CaGe3, (101) film, about 13 Å thick, with Si for the outermost Ge
functional: PBEsol
work function φ: 4.21 eV

Fe3Ni in R-3m
functional: PBEsol
density of states within about 0.4 eV of the Fermi energy: 1.008 states/eV per atom
spin polarization near the Fermi level: -32.80 %
max. atomic spin moment m_s: 2.499 Bohr magnetons

Zr2PtPdCu2In2 in P-4m2, Zr(Pt)^× defect, supercell size: 32 atoms
functional: r2SCAN
density of states within about 0.4 eV of the Fermi energy: 0.519 states/eV per atom

PdAu3 in Pmm2, v(Au)^× defect (site 3 of 3), supercell size: 32 atoms
functional: PBEsol
density of states within about 0.4 eV of the Fermi energy: 0.406 states/eV per atom

phi-AgIn2, Cd(Ag) defect, x_Cd = 25%
functional: HSE06
density of states within about 0.4 eV of the Fermi energy: 0.342 states/eV per atom

InGaZnO4 in R3m
functional: PBE0-1/3
calculated widest DOS gap near the Fermi level E_F: 4.679 eV
calculated energy separation between the highest filled and lowest empty states: 4.679 eV
lab value: InGaZnO4 (R-3m): band gap 3.27 eV (powder, optical gap)

Cs2MgCl4 in I4/mmm, (001) surface, 8.4 Å film
functional: N12-SX
electron affinity (EA): 0.90 eV

Cu4Si(110) slab in I4/m, d_slab = 11.9 Å
functional: r2SCAN
specific surface energy: 1.73 J m⁻²